Calculated properties

When HfVO4 (Cmmm) (at 8 GPa) is calculated with r2SCAN, the magnetic moment is 0.17 μ_B/atom.
We ran LDA on Nb3Co3Ge2Si (P-62m) (-1% biaxial strain in the (10-10) plane) and found that its magnetic moment is 0.00 μ_B/atom.
We ran LDA on the Mn-Pt-Ga compound MnPtGa (P63/mmc, No. 194) (biaxial ε∥ = -2.4%, (0001) plane) and found that its magnetic moment is 1.03 μ_B/atom. Measurements on unstrained MnPtGa (Ni2In type, P63/mmc) find a saturation moment per atom of 1.05 μB (powder, magnetometry).
We ran PBEsol+U on LiCoF4 (P21/c) (-3% uniaxial strain along [100]) (remark: not the ground state) and found that its magnetic moment is 0.67 μ_B/atom.
We ran vdW-DF-cx on Ba2Zr2V3O12 (barium zirconium vanadium oxide) (R-3, No. 148) and found that its magnetic moment is 0.16 μ_B/atom.
When FeGaO6Sb2 (R3, No. 146) (biaxial ε∥ = -3%, (0001) plane) is calculated with HSE06, the magnetic moment is 0.50 μ_B/atom.
When FeLiO8S2 (C2/m, No. 12) (at a pressure of 6 GPa) is calculated with PBE+U, the magnetic moment is 0.42 μ_B/atom.
We ran rev-vdW-DF2 on FeBr2 (P-3m1) (on the lattice of FeCl2) and found that its magnetic moment is 1.33 μ_B/atom.
When the Co-Pd compound Co3Pd (R-3m, No. 166) (biaxial ε∥ = -3%, (0001) plane) is calculated with LDA (VWN), the magnetic moment is 1.30 μ_B/atom.
When As3MnO9 (P-1, No. 2) is calculated with PBE+U, the magnetic moment is 0.31 μ_B/atom.
When the Fe-Pt-Pd compound Fe2PtPd (I4/mmm, No. 139) is calculated with PBE, the magnetic moment is 1.71 μ_B/atom.
We ran PBEsol on FeNiGe2 (iron nickel germanide) (Pmc21, No. 26) (biaxial ε∥ = -0.75%, (001) plane) and found that its magnetic moment is 0.30 μ_B/atom.
We ran r2SCAN on NaLuVO4 (I4mm) and found that its magnetic moment is 0.14 μ_B/atom.
We ran vdW-DF-cx on the Co-Ni compound CoNi3 (Cmmm, No. 65) and found that its magnetic moment is 0.87 μ_B/atom. When Co0.25Ni0.75 (alloy, fcc, Fm-3m) is measured, the saturation moment per atom is 0.876 μB (298 K).
When Mn2RuNbO6 (R3) is calculated with r2SCAN+rVV10 (remark: not the ground state; doubtful), the magnetic moment is 0.90 μ_B/atom.
When perovskite FeO3Sr (constrained to the BaFeO3 lattice) is calculated with PBEsol, the magnetic moment is 0.70 μ_B/atom. When unstrained FeO3Sr (Pm-3m) is measured, the saturation moment per atom is 0.7 μB (in a saturating field, 4 K, pulsed-field magnetization along [111]).
We ran PBE on the Fe-Co compound Fe3Co (Cmmm, No. 65) (uniaxially strained by -1.5% along [010]) and found that its magnetic moment is 2.29 μ_B/atom. As measured, unstrained Fe0.75Co0.25 (alloy, Im-3m) has a saturation moment per atom of 2.45 μB (magnetization).
When a 2D sheet of CoCl2 (cobalt chloride) (uniaxially strained by +1.5% along a shortest lattice vector) is calculated with PBEsol, the magnetic moment is 1.00 μ_B/atom.
When CaFe3Cr4O12 (calcium iron chromium oxide) (Im-3, No. 204) is calculated with r2SCAN, the magnetic moment is 0.20 μ_B/atom.
When Fe3Co2Ni (P4/mmm) (+1% uniaxial strain along [001]) is calculated with PBE, the magnetic moment is 2.03 μ_B/atom.
When Ba2VNbO6 (barium vanadium niobium oxide) (P4/mmm, No. 123) (uniaxially strained by +0.75% along [001]) is calculated with MS2, the magnetic moment is 0.18 μ_B/atom.
When the Fe-Rh-Pt-Al compound FeRhPtAl (Pmmm, No. 47) is calculated with r2SCAN+rVV10, the magnetic moment is 0.98 μ_B/atom.
We ran PBE+U on Na4MnCu3F12 (sodium manganese copper fluoride) (Im-3m, No. 229) and found that its magnetic moment is 0.10 μ_B/atom.
We ran LDA on YFe2B2 (yttrium iron boride) (I4/mmm, No. 139) (-4.5% equibiaxial strain in (100), other strain components zero) and found that its magnetic moment is 0.30 μ_B/atom.
We ran rVV10 on Br2Cl2MnZn (C2/m, No. 12) (constrained to the MnNiCl2Br2 lattice) and found that its magnetic moment is 0.83 μ_B/atom.
When FeGeO3 (C2/c) (+3% biaxial strain in the (001) plane, other dimensions held) is calculated with HSE03, the magnetic moment is 0.80 μ_B/atom.
When MnFe2Sn (P4/mmm) is calculated with PBEsol, the magnetic moment is 0.29 μ_B/atom. When MnFe2Sn (P63/mmc) is measured, the saturation moment per atom is 1.468 μB (polycrystal, 10 K).
We ran AM05 on TaMnP (tantalum manganese phosphide) (P4/nmm, No. 129) and found that its magnetic moment is 0.51 μ_B/atom.
When Ni (-2.25% [110] uniaxial strain, lateral dimensions fixed) is calculated with PBE, the magnetic moment is 0.67 μ_B/atom. When unstrained Ni (Fm-3m) is measured, the saturation moment per atom is 0.606 μB (at absolute zero).
When Mn2Nb Laves phase is calculated with PBEsol, the magnetic moment is 0.00 μ_B/atom.
When alpha-Fe2O3 (biaxial ε∥ = +1.5%, (0001) plane) is calculated with PBE, the magnetic moment is 0.00 μ_B/atom. When unstrained Fe2O3 (α (hematite), R-3c) is measured, the saturation moment per atom is 0.002 μB (in a saturating field, along perpendicular to [111], weak ferromagnetic moment of canted antiferromagnet).
When LaCoO3 (Imma) (spins ferromagnetic) is calculated with PBEsol, the magnetic moment is 0.29 μ_B/atom. When LaCoO3 (phase not stated) is measured, the saturation moment per atom is 0.12 μB (10 K, tensile-strained epitaxial film on LSAT(110), magnetization curve).